## Fe5Co3Pd2 (P4/mmm), (101) surface, 8.1 Å film
HSE06 results
D(E) averaged from about 0.2 eV below to about 0.2 eV above EF: 0.249 states/eV per atom
spin polarisation in the vicinity of the Fermi level: -13.48 %

## LaCsSTe (No. 160), substitutional lutetium impurity at the lanthanum site, 1 in 13
HSE06 results
computed largest energy gap near the Fermi level: 2.287 eV
computed energy gap between occupied and unoccupied states: 2.287 eV

## Al₉NiRu₂Ti₄ (No. 99), neutral vacant titanium site (site 4 of 4), 32-atom cell
r²SCAN results
D(E) averaged from about 0.4 eV below to about 0.4 eV above EF: 0.602 states/eV per atom

## TaFr₂OCl₅(100) surface (No. 107), 3.5 Å film
HSE06 results
computed minimum direct band gap: 4.225 eV

## BeHgS2 (Pmn21)
PET-OMat-S (machine-learned potential) results
Hill-averaged shear modulus GH: 31.36 GPa
Young's modulus (Voigt–Reuss–Hill average): 81.00 GPa
maximum zone-centre phonon frequency ω_max of the modelled cell: 543.5 1/cm
Poisson's ratio (Hill): 0.291
polycrystalline P-wave velocity: 4.295 km/s
transverse sound velocity vt of the polycrystalline aggregate: 2.330 km/s

## 2H-WSe₂, substitutional chromium impurity at the tungsten site, 1 in 8
HSE06 results
computed largest energy gap near the Fermi level: 1.134 eV
computed energy gap between occupied and unoccupied states: 1.134 eV
experiment: undoped WSe2 (2H, P63/mmc): band gap 1.2 eV

## U₂PN₂ (No. 164)
PBEsol results
magnetization M: 0.26 Bohr magnetons per atom

## Nb₂Mg₃O₈ (No. 12)
PBEsol results
unit cell dimension a: 10.44 Å
b-axis lattice constant: 6.086 Å
c-axis lattice parameter: 5.185 Å

## Ga₆Ir₄Y, (001)-oriented slab, about 9 Å thick (on the ordered crystal's own axes), with Ge for the outermost Ga
LDA results
workfunction: 5.14 eV

## ZrNH (No. 216), neutral vacant hydrogen site, 48-atom cell
PBEsol results
computed largest energy gap near the Fermi level: 1.580 eV
computed energy gap between occupied and unoccupied states: 0.000 eV

## In₂AgNiPd (No. 156), substitutional gold impurity at the palladium site (next to 6 Ag, 2 In and 3 Ni), 1 in 6
PET-OMat-S (machine-learned potential) results
substitution energy E_sub: 0.19 eV

## Ag₂Au₄Pd₅(010) surface (No. 2), 14.5 Å film
r²SCAN results
D(E) averaged from about 0.2 eV below to about 0.2 eV above EF: 0.516 states/eV per atom

## ZnSc₃N(10-10) surface (No. 167), 3.5 Å film
HISS results
computed Eg: 0.00 eV

## Sr2Zn2P3 (P-1), Sn substituting for P (4-fold site), 1 in 12
r²SCAN results
remark: doubtful
total magnetization of the cell: 0.222 Bohr magnetons
maximum atom-resolved spin moment: 0.038 Bohr magnetons

## CrS2 (R3m)
LAK results
CBM effective mass: 1.30 m_0

## CuS (No. 216)
GAM results
D(E) averaged from about 0.4 eV below to about 0.4 eV above EF: 0.885 states/eV per atom

## Mo₂W₂STe₇ (No. 1), substitutional bismuth impurity at the tellurium site (site 6 of 7), 1 in 14
HSE06 results
remark: doubtful
computed largest energy gap near the Fermi level: 0.733 eV
total magnetization of the cell: 0.000 Bohr magnetons
maximum atom-resolved spin moment: 0.001 Bohr magnetons

## Al₃Pt₂Y (No. 164), substitutional tin impurity at the aluminum site, 1 in 27
HSE06 results
D(E) averaged from about 0.4 eV below to about 0.4 eV above EF: 0.297 states/eV per atom

## Ga₈P₃As₂Sb₃ (No. 156), neutral antisite gallium on the antimony sublattice (site 3 of 3), 48-atom cell, from the pure elements
rev-vdW-DF2 results
remark: doubtful: it includes the strain energy of another functional's geometry
formation enthalpy: 0.19 eV

## Pb₃Al₂La₂Ge (No. 156)
r²SCAN results
remark: doubtful: it relaxed to a cell whose proportions differ from the given one's by over 8%
D(E) averaged from about 0.4 eV below to about 0.4 eV above EF: 0.436 states/eV per atom
maximum zone-centre phonon frequency ω_max of the modelled cell: 217.3 1/cm
LaAlGe₂–LaAlPb₂ mixing energy (P-3m1 endmembers as reference): 50.14 meV per atom

## FeTaB₄(11-20) surface (No. 191), 6.2 Å film
PBEsol results
surface energy σ: 2.90 J m⁻²

## Sn₂InPd₂Au (No. 164)
r²SCAN results
mean atomic volume: 20.2 A^3/atom

## Sn2Ge2SSe7 (Pm), neutral H interstitial, 24-atom cell
HSE06+D3(BJ) results
computed largest energy gap near the Fermi level: 0.587 eV
computed energy gap between occupied and unoccupied states: 0.000 eV

## Pt₅Ir₄ (No. 139)
r²SCAN results
ΔEf: 0.08 eV/atom

## HgCd₂Te₃(100) surface (No. 31), 9.2 Å film
HSE06 results
computed minimum direct band gap: 1.812 eV

## AgPt₂Se₃ (No. 164)
HSE06 results
harmonic mean of the directional hole effective masses: 1.381 m_0

## AsS₂ (No. 5), atomically thin sheet, 3 layers
rVV10 results
cleaving energy: 0.40 J m⁻²

## Co₄HfGe₆(001) surface (No. 121), 12.8 Å film
r²SCAN results
mean nearest-neighbor separation: 2.340 Å
film thickness t from the outermost nuclear positions: 12.36 Å
minimum distance between any two atoms: 2.229 Å

## AuPO₄ (No. 15)
HSE06 results
remark: doubtful
computed largest energy gap near the Fermi level: 3.611 eV

## CrTi₃HfN₄ (No. 8)
SevenNet-l3i5 (machine-learned potential) results
transverse sound velocity vt of the polycrystalline aggregate: 3.799 km/s
θD from the mean sound velocity: 570.0 K

## Zr₃Hf₄C₂N₅ (No. 1), neutral vacant hafnium site (site 1 of 4), 42-atom cell
r²SCAN results
D(E) averaged from about 0.4 eV below to about 0.4 eV above EF: 0.213 states/eV per atom

## CaBaSb(100) surface (No. 129), 12.3 Å film
vdW-DF2 results
surface energy σ: 0.38 J m⁻²